crystal  space group  system  functional  remark  volume [Å³ per atom]  experiment
zinc selenide (ZnSe)  #194  -  optB88-vdW  -  19.8  ZnSe (F-43m): volume 22.76 Å³/atom (diffraction)
intermetallic CuAu  #51  -  EAM (force field)  -  14.4  CuAu (P4/mmm): volume 14.39 Å³/atom (diffraction)
eskolaite (Cr$_{2}$O$_{3}$)  -  -  DFT-PBEsol  not the ground state  9.6  volume 9.64 Å³/atom (diffraction)
ScInAl2N4  P2/m  -  OFR2  -  10.1  -
LaHfNi2  Amm2  -  MACE-MPA-0 (machine-learned potential)  -  19.5  -
NaN3  P4/mmm  -  DFT-PBEsol  -  13.4  -
Ga2O3  R-3  at 9 GPa  r2SCAN+D3(BJ)  -  9.7  Ga2O3 (C2/m) at ambient pressure: volume 10.44 Å³/atom (273 K, diffraction)
Al$_{5}$As$_{3}$Bi$_{2}$  #160  -  hybrid DFT (HSE06)  -  26.3  -